Calculated properties

triclinic Zn4Cd6SeSTe8 (P1), +1% equibiaxial strain in (001) by DFT-PBEsol -> volume 30.2 Å3/atom
Li2BaGeO4 (I-42m) by rigid-ion Morse (force field) -> volume 13.0 Å3/atom
tetragonal CeCoNiSb2 (P4/nmm), lattice parameters set to CeCoNiAs2 values by SOGGA -> N(E) within ~0.2 eV of EF 0.650 states/eV per atom
Ir2NiCu5 (C2/m) by DFT-PBEsol -> volume 12.2 Å3/atom
monoclinic As2Sb2Se3Te3 (Pm) by MACE-MPA-0 (machine-learned potential) (remark: doubtful: it relaxed to a cell whose proportions differ from the given one's by over 8%) -> formation energy from the elements 0.03 eV per atom
NaTaF6 (Fm-3m), +3% biaxial strain in the (111) plane, other dimensions held by DD-r2SCANH -> calculated energy gap 13.24 eV
FeNi5 (P4/mmm), +3% biaxial strain in the (001) plane by DFT-PBEsol -> unit-cell parameter a 2.531 Å, unit-cell parameter c 10.09 Å, mass per unit volume 8.976 g cm⁻³, ⟨dNN⟩ 2.450 Å, shortest Ni–neighbor distance in the first coordination shell 2.434 Å, longest Ni bond length in the first coordination shell 2.531 Å
tetragonal Zn2InSb2 (I4/mmm), +1.2% equibiaxial strain in (110) by vdW-DF-cx -> N(E) within ~0.2 eV of EF 0.344 states/eV per atom, energy difference ΔE with respect to the unstrained lattice 0.334 meV per atom, average in-plane normal stress (+ tensile, − compressive) 0.395 GPa
monoclinic SrCaAs4O8 (Cm) by SCAN+rVV10 (remark: doubtful: it includes the strain energy of another functional's geometry) -> formation energy from the elements -2.01 eV per atom
cubic molybdenum monocarbide by PBEsol+DMFT -> calculated energy gap 0.00 eV [lab value: band gap = 0 eV (NaCl type, a metal, no gap)]
triclinic Co9AgCu2 (P-1), P-1-ordered, unlike-pair fraction 67% by DFT-HSE06 -> N(E) within ~0.4 eV of EF 0.301 states/eV per atom, spin polarisation near the Fermi level -32.99 %, maximum local spin moment 2.117 Bohr magnetons
Li2InGaTe4 (I-42m) by DFT-r2SCAN (remark: doubtful) -> electron effective mass m* 0.16 m0
trigonal NbW3Se7Te (P3m1), uniaxial strain ε = +1.5% along [1-100] by r2SCAN+D3(BJ) -> N(E) within ~0.4 eV of EF 0.248 states/eV per atom, energy difference ΔE with respect to the unstrained lattice 2.093 meV per atom, σ (uniaxial, tension positive) 2.155 GPa
trigonal Cs2NaVI6 (P-3m1), +4.5% shear, axes [1-100] and [0001] by DFT (LDA) -> net magnetization 0.20 μ_B/atom
ZrMoN2 (P4/mmm) by DFT-r2SCAN (remark: doubtful) -> average Fermi velocity 4.986 10⁵ m/s
LiNbIrAl (P4/nmm) by DFT-r2SCAN -> mass per unit volume 8.830 g cm⁻³, ⟨dNN⟩ 2.661 Å
monoclinic ZrTiPd2Si4 (Pm), +0.75% equibiaxial strain in (001) by DFT-PBEsol -> calculated energy gap 0.00 eV
tetragonal In2Al3As4Bi (I-4m2) by PET-MAD-S 1.6 (machine-learned potential) -> formation energy from the elements -0.37 eV per atom
Rh6Pt (C2/m) by DFT-PBEsol -> formation energy from the elements -0.01 eV per atom
tetragonal IrCoNi2Al4 (I4mm) by SCAN -> N(E) within ~0.2 eV of EF 0.517 states/eV per atom
tetragonal Mn2Al (I4/mmm), -1% equibiaxial strain in (110) by DFT-r2SCAN -> unit-cell parameter a 2.769 Å, unit-cell parameter c 8.713 Å, mass per unit volume 6.803 g cm⁻³, ⟨dNN⟩ 2.374 Å, shortest Al–neighbor distance in the first coordination shell 2.481 Å, longest Al bond length in the first coordination shell 2.813 Å
orthorhombic bromosilane (Cmc21) by r2SCAN+D3(BJ) (remark: without LO-TO splitting) -> ω_max(Γ) 2292 cm-1
orthorhombic Ni3Au2AgGa2 (Amm2) by PET-OMat-S (machine-learned potential) (remark: without LO-TO splitting) -> ω_max(Γ) 220 cm-1
orthorhombic Zr2IrSi2 (Immm) by DFT-PBEsol (remark: doubtful: the average over energy may be far from the value at the Fermi level itself, and can even change the other way) -> N(E) within ~0.2 eV of EF 0.556 states/eV per atom
anorpiment (arsenic trisulfide) (P-1), pressurized to 2 GPa by HSE06+D3(BJ) -> calculated energy gap 2.39 eV [lab value: As2S3 (amorphous, glass) at ambient pressure: band gap = 2.5 eV]
hexagonal Zr6SiP2 (P-62m) by DFT-PBEsol -> frequency of the lowest Γ-point optical mode (negative values denote imaginary frequencies) 114.4 cm-1
BaPt3Si (P4/nmm) by DFT-PBEsol -> bulk modulus B0 135 GPa
monoclinic ReMo2Te6 (C2/m) by DFT-HSE06 -> N(E) within ~0.2 eV of EF 0.427 states/eV per atom
monoclinic C4H6N10 (P21/c) by rVV10 -> formation energy from the elements 0.01 eV per atom
BeCd3S4 (P-43m) by vdW-DF2 -> Hill shear modulus 21.85 GPa, Hill-averaged Young's modulus 57.87 GPa, elastic constant C11 73.86 GPa, elastic constant C12 45.22 GPa, elastic constant C44 29.02 GPa
Li2CN2 (I4/mmm) by PET-OMat-S (machine-learned potential) -> volume 11.9 Å3/atom [lab value: volume = 11.78 Å³/atom (diffraction)]
triclinic TiVMn2S8 (P-1) by DFT-HSE06 -> calculated energy gap 0.00 eV